Q: What does PET-OMat-S (machine-learned potential) give for Co1 Cu1 in P-6m2?
A: The lowest optical phonon at the zone centre (negative if imaginary) is 110.7 cm⁻¹.

Task: estimate the CHGNet 0.3.0 (machine-learned potential) result for Al1 Ga2 O6 Sc1 in R3 (-3% biaxial strain in the (0001) plane, other dimensions held).
Answer: energy relative to the unstrained cell 30.11 meV/atom and mean in-plane stress, positive in tension -17.03 GPa

Q: What does MACE-MPA-0 (machine-learned potential) give for a sheet of gallium selenide (GaSe) (+0.8% biaxial strain in its plane) (remark: without LO-TO splitting)?
A: The top optical phonon is 278 cm-1.

Task: estimate the PBE result for Li6SiWTe8 in P-42m (-0.8% biaxial strain in the (001) plane).
Answer: volume 36.0 Å³/atom

Task: estimate the r2SCAN+rVV10 result for In3GaPSb3 in Pmm2 (+2.4% uniaxial strain along [001]).
Answer: volume 30.9 Å³/atom

Q: What does LAK give for Al1 Ge1 Hf3 Zr3 in R-3 (on the lattice of Hf3Zr3AlSn)?
A: The density of states within about 0.4 eV of the Fermi level is 1.063 states/eV per atom.

When WMoS2Se2 (alloy, P63/mmc) is measured, the optical gap is 1.74 eV (nanostructure, UV-Vis absorbance).
Task: estimate the GW (G0W0@PBE) result for WMoS2Se2 in Cm (-0.8% uniaxial strain along [010]).
Answer: calculated smallest direct gap 1.664 eV

Q: What does PET-OMat-S (machine-learned potential) give for PtNi4 in R-3m?
A: The elastic constant C44 is 80.82 GPa, the Poisson's ratio (Hill average) is 0.305, the longitudinal speed of sound in a polycrystal is 5.324 km/s, the transverse speed of sound in a polycrystal is 2.819 km/s and the elastic Debye temperature is 409.3 K.

Task: estimate the HSE06 result for Mo1 O6 Re1 in P4/nmm.
Answer: calculated band gap 0.00 eV

Q: What does r2SCAN give for F6 Ta1 Zr1 in Fm-3m?
A: The volume is 17.9 Å³/atom.

Task: estimate the SevenNet-l3i5+D3(BJ) (machine-learned potential) result for Ge1 K2 Li2 Se4 in Fddd (remark: without LO-TO splitting).
Answer: top optical phonon 416 cm-1

Task: estimate the PBEsol+D3 result for Ba6 Ga1 N5 in P6<sub>3</sub>/mcm.
Answer: calculated band gap 0.25 eV

Q: What does HSE06@PBE give for Cl1 In5 S5 in P2<sub>1</sub>/m (+1.5% biaxial strain in the (001) plane)?
A: The calculated smallest direct gap is 1.993 eV.

Q: What does PBEsol give for ω-tantalum (remark: without LO-TO splitting)?
A: The top optical phonon is 151 cm-1.

Q: What does PET-MAD-S 1.6 (machine-learned potential) give for Ag1 Ge1 Na1 S3 in P2<sub>1</sub>?
A: The energy of formation is -0.65 eV/atom.

Measurements on TaNi3 (Pmmn) find a volume of 12.22 Å³/atom (diffraction).
Task: estimate the PET-OMat-S (machine-learned potential) result for orthorhombic TaNi<sub>3</sub>.
Answer: volume 12.3 Å³/atom

In experiments on unstrained LaCl3 (hexagonal, P63/m), the static permittivity is 9.56 (single crystal, along c, 82 K, IR reststrahlen reflection fit).
Q: What does PBE give for lanthanum chloride (LaCl<sub>3</sub>) in P6<sub>3</sub>/m (on the lattice of LaBr3) (remark: doubtful)?
A: The static permittivity is 16.7.

Q: What does MACE-MPA-0 (machine-learned potential) give for Fe1 Ru1 in P4/nmm?
A: The shear modulus (Hill average) is 123.8 GPa, the Young's modulus (Hill average) is 311.5 GPa, the elastic constant C11 is 381.9 GPa, the elastic constant C12 is 81.09 GPa, the elastic constant C13 is 179.9 GPa and the elastic constant C33 is 286.6 GPa.

Q: What does PBE+U give for Ag2FeSiO4 in Pc?
A: The volume is 13.8 Å³/atom.

Q: What does PBE give for Ni3 Sn4 in C2/m (-3% biaxial strain in the (100) plane)?
A: The density of states within about 0.2 eV of the Fermi level is 0.360 states/eV per atom.

Q: What does WC give for Si1 Sn1 W1 in Cm?
A: The density of states within about 0.4 eV of the Fermi level is 0.259 states/eV per atom.

Q: What does vdW-DF2 give for Mo4 Ta1 Ti1 W2 in P4/mmm?
A: The volume is 17.0 Å³/atom.

Q: What does rVV10 give for C3 Ge1 Si4 in P3m1?
A: The lattice constant a is 3.069 Å, the lattice constant c is 13.55 Å, the density is 3.320 g/cm³ and the mean distance to the nearest neighbour is 1.969 Å.

Q: What does PBEsol give for ordered Hg<sub>0.5</sub>Zn<sub>0.5</sub>Se in P3m1 (at 1.5 GPa)?
A: The volume is 25.0 Å³/atom.